Calculated properties

CoV3P4 (Pm)
functional: r2SCAN meta-GGA
computed energy band gap: 0.00 eV

monoclinic As$_{2}$Ge$_{4}$K$_{4}$PSb (Cm)
functional: PET-OMat-S (machine-learned potential)
lowest ω$_{opt}$(Γ) (< 0 if imaginary): 38.91 1/cm

TaCuTe₂ (P2₁/m, no. 11)
functional: OFR2
computed energy band gap: 0.00 eV

LuPt2Ni (P4/mmm)
functional: BEEF-vdW
mean atomic volume: 16.4 Å^3/atom

trigonal STe$_{5}$Zn$_{6}$ (P3m1), -1.5% biaxial strain in the (10-10) plane
functional: HSE06 hybrid DFT
computed smallest valence-to-conduction band gap at the same k-point: 1.423 eV
strain energy per atom: 4.260 meV per atom
mean in-plane stress σ$_{∥}$ (positive = tensile): -1.472 GPa

orthorhombic BiCsO$_{5}$Sr$_{2}$ (Immm)
functional: r2SCAN meta-GGA
formation energy: -2.14 eV/atom

RbAlS2 (Ama2)
functional: HSE06 hybrid DFT
computed energy band gap: 4.22 eV

trigonal AsCCr$_{4}$Zn$_{2}$ (P$\bar{3}$m1)
functional: r2SCAN meta-GGA
remark: doubtful
mean atomic volume: 13.5 Å^3/atom

monoclinic GeMnSe$_{4}$ (P2/m), spins ferromagnetic
functional: HSE06 hybrid DFT
net spin moment: 0.46 μB per atom

LiNbO3-type MgTiO3 (R3c), +1% biaxial strain in the (0001) plane
functional: HLE16
m$_{h}$* (harmonic average over directions): 2.870 m_e

monoclinic As$_{3}$NRu$_{2}$ (Pm)
functional: DFT-LDA
computed energy band gap: 0.00 eV

L12 InPt$_{3}$ (Pm$\bar{3}$m), +1.6% uniaxial strain along [110]
functional: DFT-LDA
mean atomic volume: 15.7 Å^3/atom
expt.: unstrained InPt3 (Pm-3m): volume = 15.86 Å³/atom (diffraction)

PbLa2O4 (Fd-3m)
functional: DFT (PBEsol)
formation energy: -2.71 eV/atom

tetragonal CFeGaZr$_{2}$ (P4/mmm)
functional: HSE06 hybrid DFT
remark: not the ground state
formation energy: -0.53 eV/atom

Fe3PdPtNi7 (Pmmm)
functional: r2SCAN meta-GGA
net spin moment: 1.29 μB per atom

tetragonal NiPdZr$_{4}$ (I422)
functional: EAM (force field)
mean atomic volume: 19.7 Å^3/atom

monoclinic Br$_{3}$Zn (C2), on the lattice of CdBr3
functional: vdW-DF2
remark: doubtful: it relaxed to a cell whose proportions differ from the given one's by over 8%
m$_{h}$* (harmonic average over directions): 2.569 m_e

orthorhombic K$_{2}$O$_{4}$PTl (Imm2), +1.5% biaxial strain in the (001) plane
functional: r2SCAN+D3(BJ)
effective mass of electrons: 0.95 m_e

trigonal S$_{3}$Se$_{5}$Sn$_{3}$V (P3m1)
functional: rev-vdW-DF2
density of states N(E) averaged over approximately E$_{F}$ ± 0.4 eV: 0.503 states/eV per atom
spin polarisation near the Fermi level: 14.09 %
maximum site-projected spin moment: 1.531 Bohr magnetons

trigonal Al$_{6}$AsNP$_{4}$ (P3m1)
functional: DFT (PBEsol)
Debye temperature from elastic constants: 460.7 K

tetragonal LaNaO$_{6}$Zr$_{2}$ (P4/mmm)
functional: r2SCAN meta-GGA
computed energy band gap: 3.70 eV

CsVF6 (F-43m)
functional: r2SCAN meta-GGA
computed energy band gap: 3.76 eV

Nb3WCo8Al4 (Pm-3m)
functional: PBEsol+DMFT
computed energy band gap: 0.00 eV

monoclinic C$_{6}$H$_{8}$N$_{8}$S$_{8}$ (C2/m), at 3 GPa
functional: r2SCAN+D3(BJ)
density of states N(E) averaged over approximately E$_{F}$ ± 0.4 eV: 0.117 states/eV per atom